DFT results

crystal  symmetry  case  method  calculated band gap [eV]  experiment
Ta3Nb5  P4/mmm  (110) surface, 4.6 Å film  HSE  0.0  -
Al2Mo(001)  Cmcm  7.3 Å film  HSE  0.0  bulk Al2Mo (phase not stated): band gap = 0 eV (metallic, no gap)
Au2Ni  -  slab model of the (001) surface, about 13 Å thick  HSE  0.0  -
Ca6Eu  R-3  -  HSE  0.0  -
Al3Cu2CoZrLi2  Amm2  -  HISS+SOC  0.0  -
Sn4Co2Pd  P-1  -  HSE  0.0  -
SnIrTiNa  F-43m  -  r2SCANh  1.7  -
CdLiCsO2(010)  P-1  16.9 Å film  r2SCAN+D4  1.8  -
NiTa2Ge(100)  P2_1/m  9.6 Å film  HSE  0.0  -
GaIrZr4(100)  I422  13.2 Å film  HSE  0.0  -
Al3Ag5(100)  C2/m  9.2 Å film  HSE  0.0  -
C2N2H5Cl  Cmc2_1  two-dimensional (2D) nanosheet, 1 layer  HSE06+D3  6.5  -
AuCuRb2Cl2Br4  I4/mmm  -  HISS  1.1  -
Mn2Co3Al  Cmmm  (010) surface, 17.8 Å film  optB88-vdW  0.0  -
KHSeO3(110)  P-1  10.0 Å film  GGA-PBEsol  4.2  -
Sn3PtS8  R-3m  sheet, 1 layer  HSE06+D3  2.5  -
Sn2BaO3(110)  C2/c  10.0 Å film  r²SCAN  1.3  -
RhIr2  I4/mmm  -  HSE  0.0  -
Y4P4Te3Se  Cm  -  HSE  0.0  -
FeMgRb2H6  P-3m1  -  r²SCAN  2.0  -
CdBr2  R-3m  two-dimensional (2D) nanosheet, 2 layers  DFT-LDA  3.2  -
ZrSe2  P6_3mc  two-dimensional (2D) nanosheet, 3 layers  HSE12  1.3  ZrSe2 (P-3m1): band gap = 1.1 eV (film, doped, 1 layer, 300 K, ARPES)
Mn6YGe6  P6/mmm  -  PBEsol+DMFT  0.0  -
ordered Al0.25Ga0.75O  C2  -  r2SCAN0  4.5  -